DFT results

When AuSbSSe [R3m, no. 160] (1 GPa) is calculated with PBEsol (remark: doubtful: the gap is so narrow that the bands may be inverted), the directionally averaged hole effective mass (harmonic mean) is 0.454 m_0.
When WMoFeB2 [Cmmm] is calculated with SevenNet-l3i5 (machine-learned potential), the lowest optical phonon frequency at Γ (imaginary shown as negative) is 105.8 cm⁻¹.
We ran RPBE on Fe4Co3Ni [P4/mmm] and found that its magnetic moment is 2.1 μB/atom.
We ran LAK on Pt2Si3 [P63/mmc] (+0.8% biaxial strain in the (0001) plane) and found that its DOS near E_F (about ±0.2 eV) is 0.256 states/eV per atom.
When GaAlB2N4 [Amm2] (+2% uniaxial strain along [100], other dimensions held) is calculated with PBEsol, the directionally averaged hole effective mass (harmonic mean) is 0.647 m_0, the strain energy is 5.042 meV atom⁻¹ and the axial stress under uniaxial loading (tensile positive) is 10.07 GPa.
We ran PBE on ordered Sn0.125Si0.875C [P3m1, no. 156] and found that its directionally averaged hole effective mass (harmonic mean) is 0.614 m_0.
We ran PBE+D3(BJ) on W4SSe7 [P3m1] (-2.4% biaxial strain in the (0001) plane) and found that its out-of-plane strain ε_⊥ for the (0001) orientation is 0.930 %.
When hexagonal BaCl2 (under uniaxial strain of -1.5% in the [11-20] direction) is calculated with PBE, the directionally averaged hole effective mass (harmonic mean) is 1.128 m_0.
We ran r²SCAN+D3(BJ) on 1T-TiSe2 [P-3m1] (+1% biaxial strain in the (0001) plane) and found that its out-of-plane strain ε_⊥ for the (0001) orientation is -0.796 %.
When YNi2B2C [I4/mmm, no. 139] is calculated with PBE, the crystal density is 6.093 g/cm^3, the mean distance to the closest neighbouring atom is 1.861 Å, the lattice parameter a is 3.545 Å, the lattice parameter c is 10.41 Å and the average Y-site bond length (4 nearest neighbors) is 2.507 Å. Experiment gives YNi2B2C (I4/mmm) a = 3.529, c = 10.538 Å (300 K).
When CoO [I-4m2, no. 119] is calculated with PBE+U, the magnetic moment is 0.0 μB/atom.
When CuPt-type GaAs0.5Sb0.5 (under uniaxial strain of -3% in the [1-100] direction) is calculated with LDA+SOC, the DOS near E_F (about ±0.2 eV) is 0.043 states/eV per atom.
We ran PBE+D3(BJ) on TiPtSSe3 [P3m1, no. 156] and found that its volume is 20 Å^3/atom.
When TaPbSe2 [P-6m2, no. 187] (under uniaxial strain of -3% in the [11-20] direction) is calculated with r²SCAN, the volume is 24 Å^3/atom. As measured, unstrained TaPbSe2 (P-6m2) has a volume of 23.96 Å³/atom (diffraction).
When ThIr2 [Fd-3m] is calculated with SevenNet-0 (machine-learned potential), the volume is 19 Å^3/atom. In experiments on it, the volume is 18.73 Å³/atom (diffraction).
When TiSi2O6 [C2] is calculated with PBEsol, the crystal density is 2.529 g/cm^3, the mean distance to the closest neighbouring atom is 1.642 Å, the lattice parameter a is 9.376 Å, the unit cell dimension b is 4.945 Å, the lattice parameter c is 5.667 Å and the conventional unit cell angle β is 91.38 deg.